We ran PBE on SrCo3Ru3As4 (P-6m2) and found that its calculated VBM–CBM gap is 0.0 eV. We ran PBE on Na3VTe4 (P-43m) and found that its calculated VBM–CBM gap is 1.0 eV. When MgBeF4 (Cmcm) is calculated with PBE0, the calculated VBM–CBM gap is 10.3 eV. We ran HSE06 on Ti2RhIrBi2 (P-4m2) and found that its calculated VBM–CBM gap is 1.4 eV. We ran PBEsol on KAuS2 (P4/mbm) and found that its calculated VBM–CBM gap is 1.0 eV. We ran GW (G0W0@r2SCAN) on Sr2As2O3Se2 (C2/c) (start: r²SCAN) and found that its calculated VBM–CBM gap is 3.9 eV. We ran rev-vdW-DF2 on Bi2TiO5 (I4mm) and found that its calculated VBM–CBM gap is 1.9 eV. We ran HSE06 on TlScTe2 (R-3m) and found that its calculated VBM–CBM gap is 0.5 eV. When Cs3NaLiF5 (I4mm) is calculated with r2SCAN0, the calculated VBM–CBM gap is 8.9 eV. When Rb2AlS2I (Ama2) is calculated with HSEsol, the calculated VBM–CBM gap is 4.2 eV. We ran r2SCAN on NaMnO2 (P21/c) and found that its calculated VBM–CBM gap is 1.1 eV. We ran HSE06 on Ba2Bi2O2Se3 (C2/m) and found that its calculated VBM–CBM gap is 1.9 eV. When LaEuHf3N5 (R3m) is calculated with r2SCAN, the calculated VBM–CBM gap is 0.0 eV. When TlInTeSe (Cm) is calculated with HSE06, the calculated VBM–CBM gap is 1.9 eV. When BiCdO2Br (Cmcm) is calculated with r2SCANh, the calculated VBM–CBM gap is 3.0 eV. Experimentally, BiCdO2Br (alloy, I4/mmm) has a band gap of 2.76 eV (nanostructure, diffuse reflectance). When RaHgSe2 (Pmc21) is calculated with HSE06, the calculated VBM–CBM gap is 1.5 eV. We ran r2SCAN+U on CeYSc2O6 (P21/m) and found that its calculated VBM–CBM gap is 1.9 eV. When Mg2ZnWO6 (R3) is calculated with HSE06, the calculated VBM–CBM gap is 4.5 eV. We ran r2SCAN on Mn8Al9Si7 (P4mm) and found that its calculated VBM–CBM gap is 0.0 eV. When Si4BC4S (P3m1) (start: r²SCAN) is calculated with GW (G0W0@r2SCAN), the calculated VBM–CBM gap is 3.2 eV. When Mn5O8 (Imm2) is calculated with r2SCAN+U, the calculated VBM–CBM gap is 0.8 eV. We ran HSE06 on AgGa5Te8 (P-42m) and found that its calculated VBM–CBM gap is 1.0 eV. We ran HSE06 on ZnSO4 (F-43m) and found that its calculated VBM–CBM gap is 6.5 eV. When CoV2O6 (I4/mmm) is calculated with r2SCAN+U, the calculated VBM–CBM gap is 2.3 eV.